Computed values

* Ta2HfC3 [#139]: DFT (LDA) N(E) within ~0.4 eV of EF 0.297 states/eV per atom
* Sn2GeSi [#156], neutral Ge monovacancy (next to 4 Sn), cell size N_atoms = 32: DFT-PBE N(E) within ~0.4 eV of EF 0.262 states/eV per atom
* (100)-oriented Al4CuIr surface [#97], 12.1 Å thick: DFT-r2SCAN (remark: doubtful: it includes the strain energy of another functional's geometry) surface energy 1.69 J/m^2
* Mn2Sb [#129]: DFT-PBEsol (remark: not the ground state) atomic volume 15.5 Å³/atom [measured: volume 18.17 Å³/atom (diffraction)]
* CrTi5ZrN7 [I4mm], Fe substituting for Ti (site 5 of 5), 10% Fe: DFT-PBEsol N(E) within ~0.4 eV of EF 0.462 states/eV per atom, spin polarization near the Fermi level -8.03 %, total magnetic moment per cell 5.209 Bohr magnetons, maximum spin magnetic moment on a single atom 1.851 Bohr magnetons
* NbYO4 [#13]: DFT-PBE atomic volume 12.5 Å³/atom [measured: NbYO4 (C2/c): volume 12.22 Å³/atom (diffraction)]
* Ga2Al2SiO8 [C2/m]: MACE-MPA-0 (machine-learned potential) atomic volume 10.2 Å³/atom
* SnHfZrSr3O9 [#38]: DFT-r2SCAN (remark: doubtful: it includes the strain energy of another functional's geometry) heat of formation -3.29 eV per atom
* WS2, sheet, under +1.2% of biaxial strain in its plane: DFT (LDA) ionization potential 5.98 eV
* (100)-oriented MnP-type PtGe surface [#62], 11.4 Å thick: DFT-PBE (remark: doubtful) N(E) within ~0.2 eV of EF 0.305 states/eV per atom
* GaIn4AlSe6, 2D slab: PET-OMat-S+D3(BJ) (machine-learned potential) heat of formation -0.47 eV per atom
* Si2GeN4 [#11], neutral N monovacancy (site 2 of 4), cell size N_atoms = 28: DFT-PBEsol (remark: doubtful) total magnetic moment per cell 0.381 Bohr magnetons, maximum spin magnetic moment on a single atom 0.081 Bohr magnetons
* Cd3S2Se [#156], Cl at the S position (site 2 of 2), 1/8 substitution: MACE-MPA-0 (machine-learned potential) substitution energy E_sub -0.17 eV
* W3SeS5, 2D slab: DFT-PBEsol (remark: doubtful) electron affinity χ 3.56 eV
* GeSiO4 [P21], neutral O vacancy (site 3 of 4), 24-atom cell, from the pure elements: PBEsol+D3(BJ) (remark: doubtful: it includes the strain energy of another functional's geometry) ΔEf 4.98 eV
* SiGe [#51]: DFT-HSE06 calculated band-gap energy 0.90 eV [measured: Si0.5Ge0.5 (alloy, amorphous): optical gap 1.45 eV (film, hydrogenated a-Si,Ge:H, about 50 at.% Ge, glow discharge, Tauc plot)]